| compound | space group | case | theory | remark | result | expt. |
|---|---|---|---|---|---|---|
| CaAgAs(11-20) slab | P6_3/mmc, No. 194 | 11.1 Å film | TPSS | - | IP 4.01 eV | - |
| β-gallium(II) sulfide | P6_3/mmc, No. 194 | 2D sheet, 4 layers | PBE+D3(BJ) | - | IP 5.77 eV | GaS (P63/mmc): ionisation energy = 6.5 eV (ultraviolet photoemission in ultrahigh vacuum) |
| Sn2PtSSe5 | Cm, No. 8 | 2D sheet, 2 layers | PBE | - | calculated electronic band gap 1.33 eV | - |
| osmium monosilicide (OsSi) | R3, No. 146 | under +1% of biaxial strain in the (111) plane | PBE | - | calculated widest band gap in the vicinity of the Fermi level 0.503 eV; calculated HOMO-LUMO gap 0.503 eV | unstrained OsSi (cubic, P213): band gap = 0.34 eV |
| Ga3AsSb2(100) slab | I-4m2, No. 119 | 8.4 Å film | PBE+D4 | - | calculated lowest direct band-gap energy E_dir 0.445 eV | - |
| SiC | Cm | (010) surface, 5.6 Å film | PBE | - | average DOS within approximately ±0.2 eV of the Fermi level 0.272 states/eV per atom | - |
| LaFe2Si2(100) slab | I4/mmm, No. 139 | 8.1 Å film | PBE | doubtful | average DOS within approximately ±0.2 eV of the Fermi level 1.386 states/eV per atom | - |
| Ni3Ag3Sn2 | P-4m2, No. 115 | Fe_Ni center (site 2 of 3), 16.7% Fe | WC | - | average DOS within approximately ±0.4 eV of the Fermi level 0.602 states/eV per atom; spin polarization near E_F -13.32 %; total magnetic moment per cell 2.505 μB; largest local magnetic moment (spin contribution) 2.530 μB | - |
| SnPt3S2Se6 | P2/m, No. 10 | - | PBE+D3(BJ) | - | mean interlayer distance 5.165 Å | - |
| graphite (C) | P63/mmc | sheet, 4 layers | LDA | - | cleaving energy 0.15 J/m² | - |
| BaSr3Pb4 | Cm | - | r2SCAN | - | average DOS within approximately ±0.4 eV of the Fermi level 0.402 states/eV per atom | - |
| defect chalcopyrite cadmium indium telluride | I-4, No. 82 | Sb_Cd center, 1 in 5 | r2SCAN | doubtful | ΔE_sub 2.75 eV | - |
| Na2CuO2 | Immm | (010) surface, 4.5 Å film | PBE | - | mean nearest-neighbour (NN) spacing 2.073 Å; film thickness measured between the outermost atomic centers 2.478 Å; smallest interatomic separation 1.965 Å | - |
| SrCaSi | Pnma, No. 62 | neutral Ca_i center, 24-atom cell, from the pure elements | optB86b-vdW | doubtful: it includes the strain energy of another functional's geometry | E_form 2.68 eV | - |
| NiSiAs | F-43m | Ga substituting for Si, 1 in 8 | PBEsol | - | average DOS within approximately ±0.4 eV of the Fermi level 0.525 states/eV per atom | - |
| GaPb2Sn2 | P2/c, No. 13 | - | PET-OMat-S (machine-learned potential) | - | formation enthalpy 0.02 eV atom⁻¹ | - |